DFT results

## LaCoSn₃ [I4mm]
r2SCAN results
volume: 23.7 Å³ per atom

## Cs3AmSb2O6 [P-3m1]
r2SCAN results
volume: 23.1 Å³ per atom

## Rh3BSb [P-1]
r2SCAN results
volume: 14.0 Å³ per atom

## YTaFe₄ [F4̄3m]
r2SCAN results
volume: 15.0 Å³ per atom

## BaCo(AsO₄)₂ [R3̄]
r²SCAN+U results
volume: 13.0 Å³ per atom

## CaIr₂GaGe [P4/nmm]
r2SCAN results
volume: 17.9 Å³ per atom

## Sc₅Mg₄Zn₂ [Pbam]
r2SCAN results
volume: 21.6 Å³ per atom

## La2YMgTe5 [Cmc21]
r²SCAN+rVV10 results
volume: 31.6 Å³ per atom

## HfGa₄Al [P2₁/m]
r2SCAN results
volume: 17.3 Å³ per atom

## Ru7IrO16 [Immm]
r2SCAN results
volume: 10.5 Å³ per atom

## AgHg2PO4 [Pbam]
r2SCAN results
volume: 15.6 Å³ per atom
lab value: volume = 15.33 Å³/atom (diffraction)

## Sc₇CCl₁₂ [R3]
r2SCAN results
volume: 21.6 Å³ per atom

## C₂₀H₂₀N₆O₈Zn [P1̄]
r²SCAN+rVV10 results
volume: 8.7 Å³ per atom

## PuHICl [R3m]
r²SCAN+rVV10 results
volume: 24.3 Å³ per atom

## La3Cu3Ga8 [Immm]
r2SCAN results
volume: 19.1 Å³ per atom

## Sr₂MgAu₃Ge₄ [P4̄m2]
r2SCAN results
volume: 21.7 Å³ per atom